DFT results

When the F2LuSe2Y (11-20) surface (R-3m, #166) (4.0 Å slab) is calculated with DFT-PBE, the electron affinity χ is 3.63 eV.
We ran PET-OMat-S (machine-learned potential) on Ag2Cu3NiSn2 (Amm2, #38) and found that its Hill-averaged shear modulus GH is 29.77 GPa, its VRH Young's modulus is 81.01 GPa and its Poisson's ratio (Hill) is 0.361.
When AlCuTi2 (Pmmm, #47) is calculated with WC, the calculated bandgap is 0.00 eV.
We ran DFT-r2SCAN on the (010) surface of InGa2P2As (Cm) (6.0 Å film) and found that its mean NN distance is 2.386 Å, its vertical distance between the film's topmost and bottommost nuclei is 4.501 Å and its separation of the closest pair of atoms is 2.312 Å.
When Ag3AuInY (R3m, #160) is calculated with DFT-PBEsol (remark: doubtful: it includes the strain energy of another functional's geometry), the ΔE_mix vs. F-43m YAg4In and F-43m YAu4In is -22.22 meV/atom.
When the (100) surface of NbPO5 (P4/nmm) (9.7 Å film) is calculated with DFT-PBEsol, the calculated smallest valence-to-conduction band gap at the same k-point is 2.498 eV.
When the Fe2SeTe (100) surface (Pmmn, #59) (3.9 Å slab) is calculated with DFT (LDA), the net spin moment is 0.46 μB/atom.
When a bromine-for-tellurium substitution in PtTe (R-3m, #166) (site fraction 1/14) is calculated with r2SCAN+D3(BJ), the cell parameter a is 3.953 Å, the lattice parameter c is 20.17 Å, the doped-site bond distance d_avg, averaged over the 3 nearest neighbours is 2.639 Å and the change in cell volume per atom is -0.165 %.
When the neutral nitrogen vacancy (next to 3 Al and 1 Sc) in Al2InN4Sc (P3m1, #156) (32-atom simulation cell) is calculated with vdW-DF-C09 (remark: doubtful), the net spin magnetisation per cell is 0.114 μ_B and the largest atomic spin magnetic moment is 0.033 μ_B.
When a neutral scandium interstitial in CdInO4Sc (R3m, #160) (28-atom simulation cell) is calculated with DFT-PBEsol, the calculated largest energy gap near the Fermi level is 1.446 eV and the calculated energy gap between occupied and unoccupied states is 0.000 eV.
When NbS (P-6m2) is calculated with DFT-r2SCAN, the density of states within about 0.4 eV of the Fermi energy is 0.578 states/eV per atom.
When the AlGaIn2N4 (11-20) surface (P3m1, #156) (6.7 Å slab) is calculated with SevenNet-0 (machine-learned potential), the surface energy σ is 1.16 J/m^2.
We ran WC on the BaO2Sr (110) surface (P4/mmm, #123) (10.9 Å slab) and found that its VBM depth below vacuum is 2.49 eV.
When GaInO6Sc2 (R3, #146) is calculated with mBJ, the calculated largest energy gap near the Fermi level is 5.222 eV and the calculated energy gap between occupied and unoccupied states is 5.222 eV.
When the (100) surface of ZrSe2 (Pca21) (13.3 Å film) is calculated with SevenNet-l3i5 (machine-learned potential), the surface energy σ is 0.66 J/m^2.
When tetragonal BaO2 is calculated with MACE-MPA-0 (machine-learned potential), the mean atomic volume is 17.4 A^3/atom. As measured, it has a volume of 16.33 Å³/atom (diffraction).